First-principles data

Compound	Space group	Theory	Remark	V/N [Å3/atom]	experiment
In2AlSb2As	Imm2	PET-OMat-S (machine-learned potential)	-	32	-
VSc4Zr2Te2	Amm2, no. 38	PET-MAD-S 1.6 (machine-learned potential)	-	22	-
TiWO4	Cm, no. 8	DFT (PBEsol)	doubtful: the cell isn't fully relaxed	12	-
sodium	Fm-3m, no. 225	DFT (r2SCAN)	-	38	Na (Im-3m): volume = 39.49 Å³/atom (293 K, diffraction)